DFT results

According to revPBE, orthorhombic GdFeO3 (remark: without LO-TO splitting) has a top optical phonon of 534 cm⁻¹. In the lab, GdFeO3 (Pnma) shows a highest zone-centre phonon of 640.5 cm⁻¹ (powder, 80 K, Raman).
At the r2SCAN+rVV10 level, In1 P1 (remark: without LO-TO splitting) shows a top optical phonon of 300 cm⁻¹. In the lab, it shows a highest zone-centre phonon of 305 cm⁻¹ (zinc blende, single crystal, 300 K, Raman scattering).